A (001)-oriented surface of monoclinic HfO2 (thickness t = 5.2 Å) was studied in HSE06@PBE, where its computed band gap equals 6.13 eV. In experiments on bulk HfO2 (monoclinic, P21/c), the band gap is 5.7 eV. A (0001)-oriented surface of ScInO3 (scandium indium oxide) [R-3, no. 148] (thickness t = 19.1 Å) was studied in SevenNet-l3i5 (machine-learned potential), where its γ_surf equals 0.99 J m⁻². Within PBEsol, Cd4Se3S [P-43m] is found to have an ω_max(Γ) of the simulation cell of 256.3 cm-1 and an excess enthalpy over a mechanical mixture of F-43m CdSe and F-43m CdS of 4.231 meV/atom. InNbO4 [P2/c] was studied in r2SCAN, where its minimum atomic pair distance r_min equals 1.884 Å. intermetallic Pt6GaBi [P4/mmm, no. 123] was studied in PBE, where its density of electronic states g(E) within roughly 0.4 eV on either side of the Fermi level equals 0.525 states/eV per atom. Within HSEsol, a N_{O} center in rutile-type SiO2 (doped with 3.12% nitrogen and biaxially strained by +1% in the (001) plane) is found to have a computed max. energy gap near EF of 4.403 eV, a computed gap between the highest occupied and lowest unoccupied levels of 2.839 eV, a total spin magnetic moment of the cell of 1 μB and a maximum local spin moment of 0.597 μB. In the lab, undoped SiO2 (P42/mnm) shows an optical gap of 8.75 eV (single crystal, 290 K, optical absorption threshold). Within BLYP, a (100)-oriented surface of K2PtH4 (potassium platinum hydride) [I4/mmm, no. 139] (thickness t = 14.2 Å) is found to have a VBM depth below vacuum of 4.74 eV. A (0001)-oriented surface of quartz-type GeO2 (thickness t = 9.5 Å) was studied in PBE0@PBE, where its computed Eg^dir equals 6.313 eV. Measurements on bulk GeO2 (hexagonal, quartz type, P3121) find a band gap of 6.6 eV. Within PBE, a slab model of the (111) surface of CoSi2 (cobalt silicide) (≈12 Å thick, Si → W substitution at the outermost Si sites) is found to have a density of electronic states g(E) within roughly 0.2 eV on either side of the Fermi level of 0.497 states/eV per atom and a spin polarization near EF of 37.35 %. A sheet of MnPtSe3S was studied in WC (remark: doubtful), where its VBM depth below vacuum equals 5.62 eV. Within SevenNet-0+D3(BJ) (machine-learned potential), Li8SiGeO8 [Amm2, no. 38] is found to have a VRH shear modulus G of 48.12 GPa, a VRH-averaged elastic modulus E of 122.3 GPa, an ω_max(Γ) of the simulation cell of 894.0 cm-1, a Poisson's ratio from the Hill-averaged bulk and shear moduli of 0.271, an isotropic aggregate VP of 7.346 km s⁻¹ and a shear sound speed (polycrystalline) of 4.116 km s⁻¹. An As_{Sn} center (next to 4 Sn) in SiSn [R3m, no. 160] (substituted fraction x = 1/16) was studied in LDA, where its density of electronic states g(E) within roughly 0.4 eV on either side of the Fermi level equals 0.159 states/eV per atom. Within LDA, a (11-20)-oriented surface of AlInO3 (aluminum indium oxide) [R3c, no. 161] (thickness t = 10.4 Å) is found to have an electron affinity of 5.37 eV. A Hg_{Ga} center in beta-GaS (Hg doping level: 25%) was studied in WC (remark: doubtful), where its computed max. energy gap near EF equals 0.867 eV. Measurements on undoped GaS (hexagonal, P63/mmc) find a band gap of 2.59 eV (indirect). Si5GeN8 [R-3m, no. 166] was studied in PBE+D2 (remark: doubtful: it includes the strain energy of another functional's geometry), where its formation energy per atom equals -0.90 eV atom⁻¹. Within r2SCAN+rVV10, a sheet of HfZrSeS5 [Pm] (2 layers) (remark: doubtful) is found to have a VBM depth below vacuum of 5.92 eV. Within PBEsol, a (10-11)-oriented surface of TiO2 (titanium oxide) [P6222, no. 180] (thickness t = 3.9 Å) is found to have a VBM depth below vacuum of 7.46 eV. Experiment gives TiO2 (anatase, I41/amd) an ionisation energy of 7.3 eV (valence band maximum relative to vacuum). SnSiGe4N8 [Pm] was studied in RPBE (remark: doubtful: it includes the strain energy of another functional's geometry), where its excess enthalpy over a mechanical mixture of P21/m SnGe2N4 and P21/m SiGe2N4 equals 47.28 meV/atom. The (101) surface of tetragonal TlSe [I4/mcm] (10.8 Å film) was studied in GLLB-SC, where its computed band gap equals 1.35 eV. When bulk TlSe (I4/mcm) is measured, the band gap is 0.74 eV (298 K). Within MACE-MPA-0 (machine-learned potential), a neutral C vacancy in ZrNbCN [P4/mmm] (32-atom cell, from the pure elements) is found to have a formation enthalpy of 1.00 eV. A (100)-oriented surface of intermetallic Fe2Ni3 [C2/m, no. 12] (thickness t = 10.6 Å) was studied in LDA, where its mean nearest-neighbour distance equals 2.380 Å, its extent of the slab's atomic coordinates along the surface normal equals 9.607 Å and its minimum atomic pair distance r_min equals 2.354 Å. An atomically thin sheet of Hf3SnS4Se2Te2 was studied in HSE03 (remark: doubtful: the step to a band edge, which was taken from another method's bands, may not hold here), where its WF equals 5.38 eV. Within PBEsol, a (100)-oriented surface of PtPdGe2 (platinum palladium germanide) [Pmn21, no. 31] (thickness t = 5.5 Å) is found to have a density of electronic states g(E) within roughly 0.2 eV on either side of the Fermi level of 0.512 states/eV per atom. Within WC, a neutral V_{B} center (next to 6 B) in B6P [R-3m, no. 166] (supercell size: 28 atoms) is found to have a computed max. energy gap near EF of 0.727 eV and a computed gap between the highest occupied and lowest unoccupied levels of 0.000 eV. When undoped B6P (rhombohedral, R-3m) is measured, the band gap is 3.4 eV (298 K, indirect).